Computed values

Task: estimate the PET-OMat-S (machine-learned potential) result for Ni6SbTe2 (space group I4mm).
Answer: volume per atom 15 Å³ per atom

Q: What does DFT-PBE give for ordered Si₀.₅Ge₀.₅ (space group P-6m2, No. 187) (-0.8% [11-20] uniaxial strain)?
A: The volume per atom is 22 Å³ per atom.

Task: estimate the MACE-MPA-0 (machine-learned potential) result for RhCo2Ni (space group P3m1).
Answer: volume per atom 12 Å³ per atom

Task: estimate the DFT-PBEsol result for 6H-SiC (biaxially strained by -1.2% in the (11-20) plane).
Answer: volume per atom 10 Å³ per atom
In experiments on unstrained SiC (6-layer polytype, P63mc), the volume is 10.36 Å³/atom (diffraction).

Q: What does GFN1-xTB (tight binding) give for B20 CoSi (space group P2₁3, No. 198)?
A: The volume per atom is 11 Å³ per atom.

Task: estimate the r2SCAN+rVV10 result for SnPd₄Te₅Se₅ (space group P3m1, No. 156) (-0.75% [1-100] uniaxial strain).
Answer: volume per atom 23 Å³ per atom

Task: estimate the LAK result for Nb (space group Im-3m).
Answer: volume per atom 19 Å³ per atom
In the lab, it shows a volume of 17.98 Å³/atom (diffraction).

Q: What does MACE-MPA-0 (machine-learned potential) give for ordered Hf₀.₅Zr₀.₅O₂ (space group I4₁/a, No. 88)?
A: The volume per atom is 12 Å³ per atom.

Task: estimate the GFN1-xTB (tight binding) result for ordered InP₀.₅As₀.₅ (space group R3m, No. 160) (biaxially strained by +1.2% in the (11-20) plane).
Answer: volume per atom 28 Å³ per atom

Q: What does PBE+D3(BJ) give for NbMoS₄ (space group P-6m2, No. 187)?
A: The volume per atom is 18 Å³ per atom.

Q: What does SevenNet-0 (machine-learned potential) give for La₂GaAlO₆ (space group C2/m, No. 12) (biaxially strained by +0.5% in the (001) plane)?
A: The volume per atom is 12 Å³ per atom.

Task: estimate the rev-vdW-DF2 result for GeBi₄Te₇ (space group P-3m1, No. 164) (biaxially strained by +1% in the (0001) plane).
Answer: volume per atom 34 Å³ per atom

Q: What does DFT-PBEsol give for PbZrO₃ (space group Amm2, No. 38)?
A: The volume per atom is 14 Å³ per atom.
Measurements on it find a volume of 14.36 Å³/atom (diffraction).

Q: What does DFT-PBE give for CrNiTe₂ (space group P-3m1, No. 164) (+1.5% [11-20] uniaxial strain)?
A: The volume per atom is 21 Å³ per atom.

Q: What does DFT (LDA) give for ordered Sb₂Se₁.₅Te₁.₅ (space group Pm, No. 6) (-2% [100] uniaxial strain)?
A: The volume per atom is 29 Å³ per atom.

Q: What does DFT-PBE give for tetragonal La₂CoO₄ (space group I4/mmm, No. 139) (+1% [100] uniaxial strain)?
A: The volume per atom is 14 Å³ per atom.
In experiments on unstrained La2CoO4 (Cmce), the volume is 13.50 Å³/atom (diffraction).